{"compound": "CdHgZn₂Te₄", "space_group": "I4̄", "system": "Ga(Hg), sublattice concentration 1/4", "method": "DFT (PBEsol)", "lattice constant a [Å]": 6.308, "lattice constant c [Å]": 12.44, "mean distance from the doped site to its 4 nearest neighbours [Å]": 2.775, "change in volume per atom [%]": -0.051}
{"compound": "BiSbSe₂Te", "space_group": "R3m", "method": "PBE+D3(BJ)", "lattice constant a [Å]": 4.170, "lattice constant c [Å]": 28.79, "measured": "a = 4.16, c = 29.41 Å (powder XRD of crushed crystals)"}
{"compound": "hafnium titanate (HfTiO₄)", "space_group": "P2₁2₁2", "system": "Ga(Ti), sublattice concentration 1/4", "method": "r2SCAN meta-GGA", "lattice constant a [Å]": 4.697, "lattice constant b [Å]": 5.095, "lattice constant c [Å]": 5.632, "mean distance from the doped site to its 6 nearest neighbours [Å]": 2.008, "change in volume per atom [%]": 0.380}
{"compound": "Ta₂Ga₃", "space_group": "P4/m", "system": "Hg(Ga) (next to 4 Ga and 8 Ta), sublattice concentration 1/18", "method": "DFT (PBE)", "lattice constant a [Å]": 6.354, "lattice constant c [Å]": 4.142, "mean distance from the doped site to its 12 nearest neighbours [Å]": 2.933, "change in volume per atom [%]": 0.931}
{"compound": "CsBe2BO3F2", "space_group": "R32", "system": "Cl substituting for O, 1 in 12", "method": "r2SCAN meta-GGA", "lattice constant a [Å]": 4.554, "lattice constant c [Å]": 21.18, "mean distance from the doped site to its nearest neighbour [Å]": 1.793, "change in volume per atom [%]": 3.229}
{"compound": "α-germanium monosulfide", "system": "Li(Ge), 6.25% Li substitution", "method": "rev-vdW-DF2", "lattice constant a [Å]": 10.53, "lattice constant b [Å]": 3.638, "lattice constant c [Å]": 4.324, "mean distance from the doped site to its 3 nearest neighbours [Å]": 2.425, "change in volume per atom [%]": -0.616}
{"compound": "RuNi₂Si₆", "space_group": "Immm", "method": "DFT (PBEsol)", "lattice constant a [Å]": 3.809, "lattice constant b [Å]": 5.527, "lattice constant c [Å]": 11.58, "density [g/cm³]": 5.274, "mean distance to the nearest neighbour [Å]": 2.344, "shortest distance between two atoms [Å]": 2.333}
{"compound": "Si₂GeN₄", "space_group": "P2₁/m", "method": "DFT-LDA", "lattice constant a [Å]": 7.701, "lattice constant b [Å]": 2.950, "lattice constant c [Å]": 7.732}
{"compound": "TaTiAl₈", "space_group": "P2/m", "method": "DFT (PBE)", "lattice constant a [Å]": 5.125, "lattice constant b [Å]": 2.940, "lattice constant c [Å]": 11.30, "density [g/cm³]": 4.386, "mean distance to the nearest neighbour [Å]": 2.795, "β of the conventional cell [°]": 98.68}
{"compound": "InGa₄P₂As₃", "space_group": "R3m", "system": "Bi(As) (next to 3 Ga and 1 In), 8.33% Bi substitution", "method": "DFT (PBE)", "lattice constant a [Å]": 4.080, "lattice constant c [Å]": 50.16, "mean distance from the doped site to its 4 nearest neighbours [Å]": 2.711, "change in volume per atom [%]": 1.868}
{"compound": "FeNiB", "system": "(010) thin film, thickness ≈ 8 Å, indexed as {100} in the underlying tetragonal cell", "method": "DFT (PBEsol)", "lattice constant a [Å]": 4.187, "lattice constant b [Å]": 4.955, "mean distance to the nearest neighbour [Å]": 2.030, "height between the outermost atoms [Å]": 6.518}
{"compound": "GaAl2P3", "space_group": "P3m1", "system": "Cd substituting for Ga, 1 in 4", "method": "DFT-LDA", "lattice constant a [Å]": 3.841, "lattice constant c [Å]": 9.492, "mean distance from the doped site to its 4 nearest neighbours [Å]": 2.476, "change in volume per atom [%]": 1.491}
{"compound": "CsRbO₆Cl₂", "space_group": "R3m", "system": "Te(Cl) (site 2 of 2), sublattice concentration 1/6", "method": "DFT (PBE)", "lattice constant a [Å]": 6.377, "lattice constant c [Å]": 18.07, "mean distance from the doped site to its 3 nearest neighbours [Å]": 1.857, "change in volume per atom [%]": 1.056}
{"compound": "Ge3Si3N8", "space_group": "Pm", "system": "S substituting for N (site 6 of 8), 1 in 16", "method": "DFT (PBEsol)", "lattice constant a [Å]": 8.068, "lattice constant b [Å]": 3.042, "lattice constant c [Å]": 7.948, "mean distance from the doped site to its 3 nearest neighbours [Å]": 2.187, "change in volume per atom [%]": 4.603}
{"compound": "GeSiO₄", "space_group": "P2₁", "system": "F(O) (site 1 of 4), sublattice concentration 1/16", "method": "DFT (PBEsol)", "lattice constant a [Å]": 5.018, "lattice constant c [Å]": 7.363, "mean distance from the doped site to its 2 nearest neighbours [Å]": 2.102}
{"compound": "TiMoN₂", "space_group": "P6̄", "method": "DFT (PBEsol)", "lattice constant a [Å]": 5.060, "lattice constant c [Å]": 5.530}